Calculations on an ultrathin sheet of AcPtI with HSE12 yield a calculated width of the largest electronic gap close to EF of 1.018 eV and a calculated energy gap between occupied and unoccupied states of 1.018 eV. Measurements on undoped SiC (2H, P63mc) find a band gap of 3.3 eV (298 K, indirect, approximate). Calculations on a Sn_Si center in wurtzite SiC (substituted fraction x = 1/24) with DFT-PBEsol yield a calculated width of the largest electronic gap close to EF of 2.140 eV and a calculated energy gap between occupied and unoccupied states of 2.140 eV. Calculations on a F_O center (site 5 of 5) in Li4TeO5 (P-1) (substituted fraction x = 1/20) with HISS yield a calculated width of the largest electronic gap close to EF of 2.309 eV, a calculated energy gap between occupied and unoccupied states of 2.164 eV, a M_tot per cell of 1 Bohr magnetons and a largest local magnetic moment (spin contribution) of 0.208 Bohr magnetons. With DFT-HSE06, we obtain for S substituting for O in Ba2LaRuO6 (R-3) (1 in 18) (remark: not the ground state) a calculated width of the largest electronic gap close to EF of 1.797 eV, a calculated energy gap between occupied and unoccupied states of 1.797 eV, a M_tot per cell of 9 Bohr magnetons and a largest local magnetic moment (spin contribution) of 1.880 Bohr magnetons. Calculations on ZrSn4S6Se4 (P3m1) with r²SCAN+D3(BJ) yield a calculated width of the largest electronic gap close to EF of 0.882 eV and a calculated energy gap between occupied and unoccupied states of 0.882 eV. With SOGGA11, we obtain for Cd7HgSe7Te (P3m1) a calculated width of the largest electronic gap close to EF of 0.841 eV and a calculated energy gap between occupied and unoccupied states of 0.841 eV. Calculations on a neutral Se vacancy in a sheet of CaMgP2Se6 (30-atom cell) with HISS yield a calculated width of the largest electronic gap close to EF of 3.502 eV and a calculated energy gap between occupied and unoccupied states of 3.502 eV. With DFT-HSE06, we obtain for Br substituting for Cl (site 2 of 2) in Fr2AsCl5 (I4mm) (1 in 20) a calculated width of the largest electronic gap close to EF of 4.161 eV and a calculated energy gap between occupied and unoccupied states of 4.161 eV. With DFT-PBEsol, we obtain for an As_Se center (site 2 of 4) in CdZn5S2Se4 (P1) (substituted fraction x = 1/8) (remark: doubtful: the moment doesn't fit the electron count, so bands are partly filled on this k-mesh) a calculated width of the largest electronic gap close to EF of 0.899 eV and a calculated energy gap between occupied and unoccupied states of 0.000 eV. Calculations on a Bi_Se center (next to 2 Ge and 1 Sn) in a sheet of ordered Sn0.5Ge0.5Se (substituted fraction x = 1/16) with DFT (LDA) yield a calculated width of the largest electronic gap close to EF of 0.496 eV and a calculated energy gap between occupied and unoccupied states of 0.000 eV. Calculations on InGaAlN3 (P3m1) with DFT-PBEsol yield a calculated width of the largest electronic gap close to EF of 0.779 eV and a calculated energy gap between occupied and unoccupied states of 0.779 eV. Calculations on a Mg_Ge center in phenacite-type Ge3N4 (substituted fraction x = 1/12) with DFT-HSE06 yield a calculated width of the largest electronic gap close to EF of 1.546 eV, a calculated energy gap between occupied and unoccupied states of 0.000 eV, a M_tot per cell of 2 Bohr magnetons and a largest local magnetic moment (spin contribution) of 0.641 Bohr magnetons. Calculations on CoIn2O4 (Fd-3m) with r²SCAN+rVV10 yield a calculated width of the largest electronic gap close to EF of 0.673 eV and a calculated energy gap between occupied and unoccupied states of 0.405 eV. As measured, undoped Ag2CdGeS4 (orthorhombic, Pna2_1, Pna21) has a band gap of 2.32 eV. With DFT-r2SCAN, we obtain for a P_S center (site 1 of 3) in Ag2CdGeS4 (Pmn21) (substituted fraction x = 1/16) a calculated width of the largest electronic gap close to EF of 0.392 eV and a calculated energy gap between occupied and unoccupied states of 0.320 eV. Calculations on SrB2MnO6 (R-3) with GW (G0W0 from HSE06) yield a calculated width of the largest electronic gap close to EF of 4.569 eV and a calculated energy gap between occupied and unoccupied states of 4.569 eV. With DFT-HSE06, we obtain for a neutral S vacancy (site 7 of 7) in Mg4Zn4S7Se (Pm) (32-atom cell) a calculated width of the largest electronic gap close to EF of 2.024 eV and a calculated energy gap between occupied and unoccupied states of 2.024 eV. Calculations on a Ge_B center in Ba2BO3Br (P-3m1) (substituted fraction x = 1/6) with DFT-HSE06 yield a calculated width of the largest electronic gap close to EF of 2.301 eV, a calculated energy gap between occupied and unoccupied states of 1.902 eV, a M_tot per cell of 1 Bohr magnetons and a largest local magnetic moment (spin contribution) of 0.304 Bohr magnetons. With DFT-HSE06, we obtain for SrCaMgPAs (Cmc21) a calculated width of the largest electronic gap close to EF of 1.877 eV and a calculated energy gap between occupied and unoccupied states of 1.877 eV. With DFT-PBEsol, we obtain for Mg2HgZn3Te6 (P3m1) a calculated width of the largest electronic gap close to EF of 0.519 eV and a calculated energy gap between occupied and unoccupied states of 0.519 eV. In experiments on undoped Gd2Ti2O7 (cubic pyrochlore, Fd-3m), the band gap is 3.5 eV. With M05-2X, we obtain for a Sc_Ti center in Gd2Ti2O7 pyrochlore (substituted fraction x = 1/8) (remark: doubtful: the k-mesh, or the interpolation on it, may be too coarse) a calculated width of the largest electronic gap close to EF of 6.442 eV and a calculated energy gap between occupied and unoccupied states of 0.000 eV. Calculations on a Li_Ge center in GeSb2Te4 (R3m) (substituted fraction x = 1/4) with optB88-vdW yield a calculated width of the largest electronic gap close to EF of 0.351 eV and a calculated energy gap between occupied and unoccupied states of 0.000 eV. With r²SCAN0, we obtain for MgGeSn2O6 (R3) a calculated width of the largest electronic gap close to EF of 4.041 eV and a calculated energy gap between occupied and unoccupied states of 4.041 eV. With DFT-HSE06, we obtain for InGa7P5As3 (Pm) a calculated width of the largest electronic gap close to EF of 1.802 eV and a calculated energy gap between occupied and unoccupied states of 1.802 eV. With DFT-r2SCAN, we obtain for Cd2HgTe3 (C2) a calculated width of the largest electronic gap close to EF of 0.904 eV and a calculated energy gap between occupied and unoccupied states of 0.904 eV. Measurements on AgInO2 (R-3m) find an optical gap of 2.1 eV (from a Tauc plot, at an unstated temperature, by diffuse reflectance, on a powder). With DFT-PBEsol, we obtain for Fe substituting for In in delafossite AgInO2 (R-3m) (14.3% Fe) a calculated width of the largest electronic gap close to EF of 0.212 eV and a calculated energy gap between occupied and unoccupied states of 0.000 eV. As measured, Mg2SiO4 (forsterite, Pnma) has a band gap of 8.8 eV. With DFT-r2SCAN, we obtain for ringwoodite (Mg2SiO4) a calculated width of the largest electronic gap close to EF of 5.981 eV and a calculated energy gap between occupied and unoccupied states of 5.981 eV. Calculations on a neutral Pb-on-Ca antisite in Sr2CaPbS4 (P2/m) (32-atom cell) with DFT-HSE06 yield a calculated width of the largest electronic gap close to EF of 3.095 eV and a calculated energy gap between occupied and unoccupied states of 3.095 eV. With DFT-HSE06, we obtain for a Ge_Sb center in RhSbSe (P213) (substituted fraction x = 1/16) a calculated width of the largest electronic gap close to EF of 1.109 eV and a calculated energy gap between occupied and unoccupied states of 0.000 eV. Experimentally, undoped Ag0.5In0.5ZnS2 (alloy) has an optical gap of 1.95 eV (solid solution of ZnS and AgInS2). With evGW0@PBEsol, we obtain for a Hg_Zn center in AgZn2InS4 (I-42m) (substituted fraction x = 1/10) a calculated width of the largest electronic gap close to EF of 1.680 eV and a calculated energy gap between occupied and unoccupied states of 1.680 eV. With DFT-r2SCAN, we obtain for NaTl2BiI6 (R3) a calculated width of the largest electronic gap close to EF of 2.649 eV and a calculated energy gap between occupied and unoccupied states of 2.649 eV. With DFT-HSE06, we obtain for Cd2Hg3ZnSe6 (P3m1) a calculated width of the largest electronic gap close to EF of 0.554 eV and a calculated energy gap between occupied and unoccupied states of 0.554 eV. Calculations on a Sb_Si center in Zr2Ge3SiN8 (R3m) (substituted fraction x = 1/4) with r²SCAN+D3(BJ) yield a calculated width of the largest electronic gap close to EF of 0.633 eV and a calculated energy gap between occupied and unoccupied states of 0.056 eV.